Computed values

Compound; Symmetry; Case; Theory; Result; experimental value
Mg5Tb; P6/mmm; treated as non-magnetic; GGA-PBE; volume 24.8 Å³/atom; -
BiMoI4Br2; C2; -; r2SCAN+rVV10; volume 49.8 Å³/atom; -
Eu2O6S; I-42m; -; the free ion's multiplets; free f ion's effective moment at 300 K 3.1 μB; -
NpThF9; P422; -; r²SCAN; volume 12.5 Å³/atom; -
Ni-lizardite (Ni3Si2O9H4); -; -; r2SCAN+U; formation energy -1.86 eV/atom; -
Ti3NbAl2; P-3m1; -; r²SCAN; "shear modulus 68 GPa; Young's modulus 175 GPa"; -
Ti3Li3As4; P-3m1; -; r²SCAN; computed band gap 0.00 eV; -
Fe2YNaO6; P2_1; -; r2SCAN+U; volume 10.6 Å³/atom; -
RhCoNb2B2; Pmc2_1; -; r²SCAN; "largest atomic moment 0.95 μB; magnetisation 0.00 T; size of the spin polarisation at Fermi level 0.0 %; lead of parallel spins over the best other order -17 meV per magnetic atom"; -
Mn2NiRh; P4/mmm; -; r²SCAN; "density 8.50 g/cm³; energy above competing phases -17 meV/atom; cohesive energy 4.52 eV/atom; states at Fermi level 0.26 per eV per atom"; -
NbNa6PS8; F-43m; -; HSE; computed band gap 3.87 eV; -
VPu2CrO6; P2_1/c; -; r²SCAN; formation energy -3.06 eV/atom; -
Sr3TeO4I2; Amm2; -; r2SCANh; "computed least direct gap 4.63 eV; density 5.08 g/cm³; energy above competing phases -37 meV/atom"; -
LuRb3F6; Fm-3m; -; HSE; computed least direct gap 7.57 eV; -
AuLaSrO4; I4mm; -; HSE; volume 15.5 Å³/atom; -
SrI2; Fm-3m; -; r2SCAN+rVV10; "shear modulus 8 GPa; Young's modulus 22 GPa"; -
NbLiCs2S4; Fddd; -; r2SCAN+rVV10; volume 31.6 Å³/atom; NbLiCs2S4 (P-1): volume = 30.37 Å³/atom (diffraction)
InAuTl2Se4; I4/mcm; -; r2SCAN+rVV10; volume 27.4 Å³/atom; -
Mn2Ca5O7; R-3m; -; r2SCAN+U; "density 3.88 g/cm³; energy above competing phases 20 meV/atom"; -
Si15H4; F-43m; -; GGA-PBE; magnetic moment 0.00 μB/atom; -
TiCr2O8; C2/m; treated as non-magnetic; r²SCAN; "density 3.02 g/cm³; cohesive energy 5.26 eV/atom"; -
Ni3S2; Ia-3d; -; r²SCAN; formation energy -0.23 eV/atom; Ni3S2 (hexagonal, R32): formation enthalpy = -216.3 kJ/mol, or -0.4484 eV/atom (298 K)
Cs3Cu3Sb2; P-3m1; -; HSEsol; computed band gap 2.07 eV; -
NbAgO3; Im-3; -; r²SCAN; computed band gap 1.20 eV; NbAgO3 (phase not stated): band gap = 2.7 eV
CuSiS2; C2/m; -; a learned potential, on a structure that the potential relaxed and DFT didn't; "volume by a learned potential, on a structure that it relaxed and DFT didn't 19.13 Å³ per atom; formation energy by a learned potential, on a structure that it relaxed and DFT didn't -0.499 eV per atom; energy above rivals by a learned potential, on a structure that it relaxed and DFT didn't 104 meV per atom"; -
Na2RaSb2; I4/mmm; -; r2SCAN+rVV10; formation energy -0.77 eV/atom; -
Mn2TiReO6; R3; -; r2SCAN+U; magnetic moment 0.70 μB/atom; -
Mn2Ba3O8; R-3m; -; GGA-PBE; volume 16.0 Å³/atom; volume = 15.53 Å³/atom (295 K, diffraction)
AlRh3Fe8; Imm2; -; r²SCAN; magnetic moment 2.07 μB/atom; -
CuLuSi; P-6m2; at: A; r2SCAN, harmonic; "lowest optical phonon at Γ (negative if imaginary) by r2SCAN 127 cm⁻¹; highest phonon at Γ without the LO shift by r2SCAN 354 cm⁻¹; lowest phonon among the waves that double the cell (negative if imaginary) by r2SCAN 50 cm⁻¹; most imaginary phonon (negative, or 0 if there is none) by r2SCAN 0 cm⁻¹; top of the phonon spectrum by r2SCAN 371 cm⁻¹; mean phonon frequency by r2SCAN 178 cm⁻¹"; -
Ta2Mn2KN5; Cmc2_1; -; r2SCAN+rVV10; "density 6.61 g/cm³; energy above competing phases 102 meV/atom; cohesive energy 5.77 eV/atom"; -
VAgF7; P2_1; -; r2SCAN+U; volume 14.8 Å³/atom; -